First-principles data

Crystal & Space group & System & Functional & Remark & Volume [Å³/atom] & experiment \\
\hline
MgCdHg2Se4 & P-1 & (010)-plane biaxial strain: -2.4% & r²SCAN & - & 26.1 & - \\
CuSbF6 & P3m1 & - & PBEsol & - & 17.0 & - \\
Hf4Se3S & C2 & - & HSE06 & - & 18.7 & - \\
TeAsI & C2/m & - & vdW-DF & - & 37.1 & - \\
MnRh2Ga & Fm-3m & ferromagnetic alignment & r²SCAN & - & 13.7 & - \\
L12 FePt3 & - & under an applied pressure of 10 GPa & MEAM (force field) & not the ground state & 13.7 & FePt3 (Pm-3m) at ambient pressure: volume = 14.42 Å³/atom (diffraction) \\
HfV2N & P4/nmm & - & HSE06 & - & 12.6 & - \\
Sc3S2 & R-3m & - & r²SCAN & - & 19.7 & - \\
Al3SbSeS2 & Cm & - & r2SCAN+rVV10 & - & 21.8 & - \\
RbScGaF7 & Amm2 & uniaxial strain ε = -1.2% along [001] & HSE06 & - & 13.6 & - \\
Hf2Ir2Co2InSn & P-4m2 & - & PET-OMat-S (machine-learned potential) & - & 16.8 & - \\
CuAu3Ag2In4Sn2 & Fmm2 & - & r²SCAN & - & 22.4 & - \\